Calculated properties

| Crystal | Symmetry | Case | Method | Volume per atom [Å³/atom] | experiment |
|---|---|---|---|---|---|
| cubic Laves phase lanthanum dialuminide | Fd-3m, no. 227 | - | optB88-vdW | 23 | - |
| zinc-blende beryllium sulfide | - | +1% [110] uniaxial strain | LDA | 14 | - |
| BaBiLi | P63/mmc, no. 194 | - | PET-OMAD-S (machine-learned potential) | 32 | - |
| zinc telluride | - | (001) biaxial strain, ε = +3% | GGA-PBE | 30 | unstrained ZnTe (F-43m): volume = 28.22 Å³/atom (diffraction) |